Computed values

hybrid DFT (HSE06) predicts that ZrSi3CGe3 (space group Amm2, no. 38) (remark: without LO-TO splitting) has a highest Γ-point phonon frequency of 788 1/cm. PET-OMAD-S+D3(BJ) (machine-learned potential) predicts that MgTiRhIn (space group F-43m, no. 216) (remark: without LO-TO splitting) has a highest Γ-point phonon frequency of 327 1/cm. PET-OMat-S (machine-learned potential) predicts that PbSiGe2 (space group Pmm2) (remark: without LO-TO splitting) has a highest Γ-point phonon frequency of 328 1/cm. DFT (LDA) gives alpha-PbO ((110) in-plane biaxial strain of +3%, no out-of-plane cell relaxation) (remark: without LO-TO splitting) a highest Γ-point phonon frequency of 416 1/cm. DFT (r2SCAN) gives Zr5TiSn2 (space group I4/mmm, no. 139) (sheared by +1.5% between the [001] and [110] axes) (remark: without LO-TO splitting) a highest Γ-point phonon frequency of 206 1/cm. DFT (r2SCAN) gives CsNaPdH2 (space group I4mm, no. 107) ((001)-plane biaxial strain: -1.5%) (remark: without LO-TO splitting) a highest Γ-point phonon frequency of 1755 1/cm. PET-OMAD-S (machine-learned potential) predicts that MgLaCuP2 (space group P3m1, no. 156) (remark: without LO-TO splitting) has a highest Γ-point phonon frequency of 371 1/cm. hybrid DFT (HSE06) predicts that BeGaAlSe4 (space group I-4, no. 82) ((001)-plane biaxial strain: +1.6%) (remark: without LO-TO splitting) has a highest Γ-point phonon frequency of 491 1/cm. PET-MAD-S 1.6 (machine-learned potential) predicts that Cs2Na2TiTe4 (space group C222) (remark: without LO-TO splitting) has a highest Γ-point phonon frequency of 282 1/cm. DFT-PBEsol predicts that CsAgPbF6 (space group P312) (remark: without LO-TO splitting) has a highest Γ-point phonon frequency of 463 1/cm. N12 predicts that stannite-type Cu2ZnSnS4 (+0.75% axial strain in the [100] direction) (remark: without LO-TO splitting) has a highest Γ-point phonon frequency of 349 1/cm. Experiment gives unstrained Cu2ZnSnS4 (I-4) a highest zone-centre phonon of 352 cm⁻¹ (single crystal, polarised Raman scattering). hybrid DFT (HSE06) predicts that Ta3Ag (space group Pm-3n) (remark: without LO-TO splitting) has a highest Γ-point phonon frequency of 242 1/cm. DFT-PBEsol predicts that NaLaS2 (space group R-3m, no. 166) (remark: without LO-TO splitting) has a highest Γ-point phonon frequency of 241 1/cm. PET-OMAD-S (machine-learned potential) predicts that CuHgInTe3 (space group Cm, no. 8) (remark: without LO-TO splitting) has a highest Γ-point phonon frequency of 184 1/cm. hybrid DFT (HSE06) gives RuPt (space group P4/mmm, no. 123) (sheared by +5.4% between the [100] and [001] axes) (remark: without LO-TO splitting) a highest Γ-point phonon frequency of 225 1/cm. DFT-PBEsol gives CaSn2 (space group P-3m1, no. 164) (+1.5% axial strain in the [11-20] direction) (remark: without LO-TO splitting) a highest Γ-point phonon frequency of 159 1/cm. DFT (r2SCAN) predicts that Ca3SnTe4 (space group I-42m, no. 121) (remark: without LO-TO splitting) has a highest Γ-point phonon frequency of 187 1/cm. DFT (r2SCAN) predicts that LaYO3 (space group P-3m1, no. 164) (+1% axial strain in the [0001] direction) (remark: without LO-TO splitting) has a highest Γ-point phonon frequency of 544 1/cm. DFT-PBEsol gives ScTiNi4Al2 (space group P4/mmm, no. 123) (remark: without LO-TO splitting) a highest Γ-point phonon frequency of 355 1/cm. hybrid DFT (HSE06) gives CuPbBi (space group F-43m) (remark: without LO-TO splitting) a highest Γ-point phonon frequency of 98 1/cm. DFT (r2SCAN) gives MgZrAuAg (space group F-43m) (remark: without LO-TO splitting) a highest Γ-point phonon frequency of 237 1/cm. DFT-PBEsol gives ScSbO4 (space group Cmmm, no. 65) (-1.6% axial strain in the [010] direction) (remark: without LO-TO splitting) a highest Γ-point phonon frequency of 763 1/cm. PET-MAD-S 1.6+D3(BJ) (machine-learned potential) predicts that ScSn2TaO6 (space group Amm2, no. 38) (remark: without LO-TO splitting) has a highest Γ-point phonon frequency of 740 1/cm. DFT-PBEsol predicts that Ra2ZnWO6 (space group Fm-3m) (remark: without LO-TO splitting) has a highest Γ-point phonon frequency of 776 1/cm. DFT-PBEsol gives Cu2GaBS4 (space group I-4, no. 82) (remark: without LO-TO splitting) a highest Γ-point phonon frequency of 611 1/cm. DFT (r2SCAN) predicts that TlHBr (space group Immm, no. 71) (remark: without LO-TO splitting) has a highest Γ-point phonon frequency of 4376 1/cm. MACE-MPA-0 (machine-learned potential) gives MgSc2Ru (space group P4/mmm) (remark: without LO-TO splitting) a highest Γ-point phonon frequency of 227 1/cm. hybrid DFT (HSE06) gives CoAuSn (space group I4/mmm) (remark: without LO-TO splitting) a highest Γ-point phonon frequency of 226 1/cm. MACE-MPA-0 (machine-learned potential) gives Zr4C5 (space group I4/m) (remark: without LO-TO splitting) a highest Γ-point phonon frequency of 557 1/cm. DFT-PBEsol gives Ga3AlPAs3 (space group R3m) (-2.4% biaxial strain in the (11-20) plane) (remark: without LO-TO splitting) a highest Γ-point phonon frequency of 393 1/cm. DFT-PBEsol gives MnNiO2 (space group Cmmm, no. 65) (P = 4 GPa) (remark: without LO-TO splitting) a highest Γ-point phonon frequency of 463 1/cm. r²SCAN+D3(BJ) gives Pt3Se4Te2 (space group P3m1, no. 156) (P = 0.5 GPa) (remark: without LO-TO splitting) a highest Γ-point phonon frequency of 218 1/cm.